1. tetragonal Fe₂Co₂BAs₂ (#87): DFT (r2SCAN) average volume per atom 11.9 Å³/atom
2. rhombohedral KInTe₂ (#166): r²SCAN+rVV10 average volume per atom 33.5 Å³/atom [experimental value: KInTe2 (I4/mcm): volume 33.53 Å³/atom (diffraction)]
3. tetragonal CaAu₂Ge₂ (#139): DFT (r2SCAN) average volume per atom 20.4 Å³/atom [experimental value: volume 20.08 Å³/atom (diffraction)]
4. tetragonal CaYGaGeO₆ (#88): r²SCAN+rVV10 average volume per atom 12.2 Å³/atom